DFT results

Q: What does mTASK give for zinc-blende beryllium sulfide (on the r2SCAN structure)?
A: The calculated least direct gap is 7.62 eV.

Q: What does PBE0 give for chalcopyrite silver aluminium sulfide?
A: The calculated band gap is 3.84 eV.
As measured, it has a band gap of 3.19 eV (single crystal, 300 K, thermoreflectance).

Q: What does DFT (PBEsol) give for tantalum nickel sulfide (space group Cmcm)?
A: The lattice constant a is 3.353 Å, the lattice constant b is 12.379 Å and the lattice constant c is 14.947 Å.
In the lab, it shows a = 3.415, b = 12.146, c = 15.097 Å (orthorhombic, earlier experimental structure determination, on the paper's own axes).

Task: estimate the MS2 result for face-centered cubic platinum.
Answer: volume 14.9 Å³/atom
In experiments on it, the volume is 15.09 Å³/atom (diffraction).

Task: estimate the DFT (PBEsol) result for CsDyZnTe3 (space group Cmcm) (remark: 4f levels left out).
Answer: calculated least direct gap 1.25 eV
In the lab, it shows a band gap of 2.12 eV (approximate value).

Q: What does HSEsol give for LiBa4Ta3O12 (space group P63mc)?
A: The static dielectric constant is 34.4.
When LiBa4Ta3O12 (8H) is measured, the static permittivity is 28 (polycrystal, 298 K).

Task: estimate the r2SCAN+D3 result for Cs2HgSn3Se8 (space group P212121).
Answer: volume 33.7 Å³/atom
As measured, it has a volume of 33.20 Å³/atom (293 K, diffraction).

Task: estimate the SCAN result for SrCu2O2 (space group I41/amd).
Answer: volume 14.4 Å³/atom

Task: estimate the r2SCAN, at 300 K with vibrations result for B20 iron monosilicide.
Answer: volume 11.1 Å³/atom

Q: What does DFT (PBE) give for rhodochrosite (manganese carbonate)?
A: The volume is 10.6 Å³/atom.
Experiment gives it a volume of 10.29 Å³/atom (295 K, diffraction).

Q: What does HSE06 hybrid DFT give for A15 V3Sn?
A: The formation energy is -0.44 eV/atom.
Experimentally, it has a formation enthalpy of -66.9 kJ/mol (cubic, 298 K).

Q: What does DFT-LDA give for alpha-beryllium oxide (remark: of the electrons alone, at long wavelengths)?
A: The refractive index is 1.76 and the birefringence is 0.0183.
Experimentally, it has a refractive index of 1.718 (powder, fired at 1700 C) and a size of the birefringence of 0.015 (bromellite, at 589 nm).